Computed values

* Ge6SnSe8 (R-3), under +1.2% shear between [1-100] and [0001]: rev-vdW-DF2 (remark: doubtful: the gap is so narrow that the bands may be inverted) effective mass of electrons 0.79 m₀
* SiO2 (P21): DD-PBE0 computed VBM–CBM gap 10.30 eV; vs measured: SiO2 (phase not stated): band gap = 9.0 eV (indirect)
* Al3Ga4P3Sb4 (R3m), -0.8% (0001) biaxial strain: SevenNet-0 (machine-learned potential) cell volume per atom 25.5 Å³ per atom
* Zn5CdS5Se (P3m1): vdW-DF3-opt2 computed VBM–CBM gap 1.12 eV
* InGe2Te3 (Immm), +3% biaxial strain in the (001) plane, other dimensions held: PET-OMat-S (machine-learned potential) E_strain 16.63 meV atom⁻¹, mean biaxial stress (tension positive) 2.713 GPa
* Al2Co4MoTa (P4/mmm), +0.75% (001) biaxial strain: MACE-MPA-0 (machine-learned potential) cell volume per atom 12.8 Å³ per atom
* Pd6CoFe (P4/mmm): r²SCAN magnetization M 0.96 Bohr magnetons per atom
* CuH4WNTe4 (I-4): rev-vdW-DF2 elastic constant C13 12.49 GPa, elastic constant C33 49.99 GPa, elastic constant C44 5.55 GPa, ν (Hill average) 0.331
* Pd4LaSi (Cmmm): RPA@r2SCAN (remark: doubtful: it includes the strain energy of another functional's geometry) formation enthalpy -0.78 eV atom⁻¹
* FeGaO3 (P63/mmc), spins up-down-up-down: r2SCAN-L magnetization M 0.00 Bohr magnetons per atom; vs measured: FeGaO3 (orthorhombic Pc2_1n, Pna21): saturation moment per atom = 0.09 μB (ceramic, 5 K, vibrating sample magnetometry)
* VTa8 (I4/mmm): SevenNet-l3i5 (machine-learned potential) bulk modulus 191 GPa
* Ni7Rh (Fm-3m), -2.4% (001) biaxial strain: PBEsol computed VBM–CBM gap 0.00 eV
* Bi2Te2ICl (P3m1): r2SCAN-L directional harmonic mean hole mass ⟨1/mh*⟩⁻¹ 1.301 m₀
* Zn2GePbAs4 (I-42m): LAK (remark: doubtful: it includes the strain energy of another functional's geometry) formation enthalpy -0.18 eV atom⁻¹
* CrSbS4, atomically thin sheet: rev-vdW-DF2 (remark: not the ground state) workfunction 6.23 eV
* SnMg2S4 (P-3m1): TASK computed VBM–CBM gap 2.91 eV; vs measured: SnMg2S4 (orthorhombic, Pnma): band gap = 2.05 eV (approximate)